Calculated properties

* rhombohedral LaSc$_{2}$Ga$_{2}$N$_{5}$ [R-3m]: PBEsol formation energy -1.05 eV per atom
* ZnCdHg2S4 [I-4]: GLLB-SC hole mass (harmonic mean over directions) 0.256 m_e
* tetragonal Na$_{3}$H$_{2}$At [I4/mmm]: PET-MAD-S 1.6 (machine-learned potential) volume 21.2 Å³ per atom
* tetragonal AgGaS$_{2}$, -0.75% [001] uniaxial strain: HSE06 lowest optical phonon at the zone centre (negative if imaginary) 40.09 cm⁻¹
* orthorhombic TiWN$_{2}$ [Pmmn]: PBEsol formation energy -1.16 eV per atom
* rhombohedral TaNb$_{2}$B$_{6}$ [R-3m]: HSE06 formation energy -0.79 eV per atom
* Li2TeI3Br3 [Cm]: rVV10 formation energy -1.07 eV per atom
* monoclinic AgAl$_{7}$ [P2/m]: MACE-MPA-0 (machine-learned potential) lowest optical phonon at the zone centre (negative if imaginary) 65.10 cm⁻¹
* hexagonal YAu$_{5}$ [P6/mmm], fixed YZn$_{5}$ cell: PBEsol density of states within about 0.2 eV of the Fermi level 0.567 states/eV per atom, Drude plasma energy (mean over directions) 5.956 eV, Drude plasma energy (in the basal plane) 5.059 eV, Drude plasma energy (along c) 7.430 eV, resistivity times mean free path, ρλ (mean over directions) 9.645 10⁻¹⁶ Ω m², resistivity times mean free path, ρλ (in the basal plane) 10.72 10⁻¹⁶ Ω m²
* Hf2V2CN3 [P4/mmm]: r²SCAN+SOC density of states within about 0.2 eV of the Fermi level 0.346 states/eV per atom, largest orbital moment on one atom, in size 0.010 μB
* rhombohedral ordered MgS$_{0.2}$Se$_{0.2}$Te$_{0.6}$ [R3m], +1.6% [0001] uniaxial strain: r2SCAN energy relative to the unstrained cell 1.421 meV/atom, uniaxial stress, positive in tension 0.964 GPa
* monoclinic ordered Cd$_{0.25}$Hg$_{0.75}$S$_{0.25}$Se$_{0.5}$Te$_{0.25}$ [Cm]: HSE06 theoretical band gap 0.32 eV
* CdHg2In3Sb3S3 [Cm]: HSE06 (remark: doubtful: this method may have relaxed the cell to another structure than the given one) formation energy -0.31 eV per atom
* orthorhombic Ca$_{2}$Au [Cmce], -1% [100] uniaxial strain: rMS-RPBEl volume 36.1 Å³ per atom
* Sr2PtGe [Amm2]: WC (remark: doubtful: it includes the strain energy of another functional's geometry) formation energy -0.73 eV per atom
* AgRhS2 [P-3m1]: r2SCAN hole mass (harmonic mean over directions) 0.384 m_e
* orthorhombic InGaS$_{2}$Se [Cmc2$_{1}$], -2.25% [010] uniaxial strain: GW (G0W0 from r²SCAN) theoretical band gap 2.48 eV
* cubic Ti$_{2}$MoAu [Fm-3m]: MACE-MPA-0 (machine-learned potential) (remark: without LO-TO splitting) highest zone-center phonon 239 cm⁻¹
* rock-salt InP: HSE06 volume 20.6 Å³ per atom; vs experimental value: InP (F-43m): volume 25.03 Å³/atom (diffraction)
* tetragonal HfRuTiSi$_{2}$ [I-4m2], fixed HfRuNiSi$_{2}$ cell: HISS theoretical band gap 0.00 eV
* tetragonal RhPt [P4/nmm]: HSE12 volume 14.3 Å³ per atom
* NiAs-type VP [P6$_{3}$/mmc], starting from the NiAs-type structure: PET-MAD-S 1.6 (machine-learned potential) volume 13.3 Å³ per atom; vs experimental value: volume 13.62 Å³/atom (diffraction)
* trigonal TlSiS$_{3}$ [P-31m]: HISS theoretical smallest direct gap 1.941 eV
* CsAcSe2 [P63/mmc]: PBEsol lowest optical phonon at the zone centre (negative if imaginary) 26.31 cm⁻¹, mean electronic relative permittivity 5.105, long-wavelength refractive index (mean over directions) 2.259, birefringence (extraordinary less ordinary index) -0.177
* rhombohedral PbSn$_{4}$Te$_{5}$ [R-3m]: HSE06 theoretical band gap 0.41 eV
* orthorhombic ZrNi$_{3}$ [Fmmm]: HSE06 density of states within about 0.4 eV of the Fermi level 0.401 states/eV per atom, highest zone-centre vibration of the computed cell 239.6 cm⁻¹
* tetragonal V$_{2}$MoRu [P4/mmm]: LDA formation energy -0.25 eV per atom
* rock-salt SrO, under biaxial strain of -0.8% in the (001) plane: LDA volume 16.0 Å³ per atom; vs experimental value: unstrained SrO (Fm-3m): volume 14.99 Å³/atom (diffraction)
* cubic Ca$_{3}$Y [Pm-3m]: HSE06 (remark: without LO-TO splitting) highest zone-center phonon 177 cm⁻¹
* tetragonal Ru$_{3}$Al$_{5}$ [P4mm]: PET-OMat-S (machine-learned potential) elastic constant C44 15.02 GPa, Poisson's ratio (Hill average) 0.372, longitudinal speed of sound in a polycrystal 5.322 km/s, transverse speed of sound in a polycrystal 2.406 km/s, elastic Debye temperature 328.1 K
* hexagonal Ta$_{2}$TiN$_{3}$ [P-62c]: PBEsol bulk modulus 300 GPa
* rhombohedral ordered AlP$_{0.125}$As$_{0.625}$Sb$_{0.25}$ [R3m]: PET-OMAD-S+D3(BJ) (machine-learned potential) shear modulus (Hill average) 33.14 GPa, Young's modulus (Hill average) 85.55 GPa, elastic constant C11 116.5 GPa, elastic constant C12 46.03 GPa, elastic constant C13 38.89 GPa, elastic constant C33 132.4 GPa